HSE run on monoclinic Na2Li2TiS2O2 in C2/m, at 12 GPa finished: calculated minimum direct band gap = 1.050 eV, median optical transition energy E_med = 6.043 eV
rVV10 run on rhombohedral SnPbAs2 in R3m finished: elastic stiffness constant C44 = -2.00 GPa
PBEsol+SOC run on ErPdSb in F-43m finished: near-Fermi-level density of states (DOS, window half-width ≈ 0.2 eV) = 2.495 states/eV per atom, maximum site-projected spin moment = 2.458 μ_B, largest magnitude of the atomic orbital moment μL = 3.350 μ_B
HSE run on monoclinic Cs4InCuAs2 in C2/m finished: near-Fermi-level density of states (DOS, window half-width ≈ 0.2 eV) = 0.658 states/eV per atom
rigid-ion Morse (force field) run on CsCl-type SrO, at 10 GPa finished: mean atomic volume = 13.6 Å3/atom; vs experiment: SrO (Fm-3m) at ambient pressure: volume = 17.19 Å³/atom (298 K, diffraction)
SevenNet-l3i5 (machine-learned potential) run on rhombohedral Pt2Ag3 in R-3m (remark: without LO-TO splitting) finished: highest phonon wavenumber at q = 0 (without LO–TO splitting) = 161 cm⁻¹
r²SCAN run on trigonal LaCuCdAs2 in P3m1 finished: direction-averaged hole mass mh (harmonic mean) = 0.233 m0, Voigt–Reuss–Hill shear modulus = 23.24 GPa, modulus of elasticity (Hill average) = 61.89 GPa, elastic stiffness constant C11 = 138.7 GPa, elastic stiffness constant C12 = 38.15 GPa
GGA-PBEsol run on tetragonal Rh4Co5 in I4/mmm finished: unit-cell edge length a = 7.644 Å, lattice constant c = 3.661 Å, calculated density = 10.97 g/cm3, mean nearest-neighbour distance = 2.479 Å
r²SCAN run on tetragonal SrMoS4 in I41/amd finished: calculated minimum direct band gap = 1.275 eV
HSE run on hexagonal Cs3Bi in P63/mmc finished: calculated minimum direct band gap = 0.490 eV
HSE run on CrIr3 in Pm-3m, +1.5% uniaxial strain along [111] (remark: doubtful) finished: calculated energy gap = 0.00 eV
HSE run on hcp Al in P63/mmc finished: near-Fermi-level density of states (DOS, window half-width ≈ 0.2 eV) = 0.365 states/eV per atom, average electron speed at the Fermi level = 16.93 10⁵ m/s